Q: What does DFT-HSE06 give for Ga2In2PSb3 in P3m1?
A: The volume is 29.6 Å³/atom.

Q: What does DFT-PBEsol give for Ga5N2Sb3 in Imm2?
A: The formation energy is -0.08 eV/atom.

Q: What does PET-MAD-S 1.6+D3(BJ) (machine-learned potential) give for Zn4SSe2Te in I-42m?
A: The volume is 22.8 Å³/atom.

Q: What does r2SCAN+D3(BJ) give for PtTe in R-3m ((0001) in-plane biaxial strain of +1.6%)?
A: The volume is 23.1 Å³/atom.
Measurements on unstrained PtTe (R-3m) find a volume of 22.65 Å³/atom (diffraction).